MACE-MPA-0 (machine-learned potential) run on rhombohedral KLiTa₂O₆ (R32, #155) (remark: without LO-TO splitting) finished: highest zone-center phonon frequency = 907 cm⁻¹
DFT (PBEsol) run on Pt3Fe3Co2 (P-4m2), on the lattice of Mn3Fe3Co2 finished: density of states within about 0.2 eV of the Fermi level = 1.314 states/eV per atom, spin polarisation near the Fermi level = -34.26 %, largest spin moment on one atom = 2.358 μB
DFT (PBEsol) run on Ti3Al (P63/mmc), +1% uniaxial strain along [0001], other dimensions held finished: energy relative to the unstrained cell = 0.566 meV/atom, uniaxial stress, positive in tension = 2.284 GPa
HSE06@PBE run on monoclinic GaAlAs₂ (Cm, #8), uniaxial strain ε = -1.5% along [100] finished: calculated smallest direct gap = 1.762 eV
vdW-DF2 run on bcc In, at p = 1 GPa finished: volume = 32.8 Å³ per atom [expt.: In (I4/mmm) at ambient pressure: volume = 26.02 Å³/atom (diffraction)]
MACE-MPA-0 (machine-learned potential) run on tetragonal CrZrHfN₃ (I4mm, #107) finished: shear modulus (Hill average) = 101.2 GPa, Young's modulus (Hill average) = 266.2 GPa, elastic constant C11 = 386.6 GPa, elastic constant C12 = 177.0 GPa, elastic constant C13 = 148.3 GPa, elastic constant C33 = 448.4 GPa
MACE-MPA-0 (machine-learned potential) run on tetragonal Nd₂ZnVO₆ (P4/mmm, #123) (remark: without LO-TO splitting) finished: highest zone-center phonon frequency = 675 cm⁻¹
PET-OMat-S (machine-learned potential) run on Mg2Pb (Fm-3m) (remark: without LO-TO splitting) finished: highest zone-center phonon frequency = 194 cm⁻¹
DFT (PBEsol) run on cristobalite-type BPO₄ (I4̄, #82) finished: mean electron effective mass = 1.12 electron masses
GLLB-SC run on monoclinic SnSi₄ (Cm, #8) finished: hole mass (harmonic mean over directions) = 0.205 m_e
PBE+D3(BJ) run on trigonal InAlNSb (P3m1, #156) (remark: without LO-TO splitting) finished: highest zone-center phonon frequency = 655 cm⁻¹
DFT (r2SCAN) run on arsenopyrite (FeAsS), (001)-plane biaxial strain: -0.75% finished: mean electron effective mass = 2.29 electron masses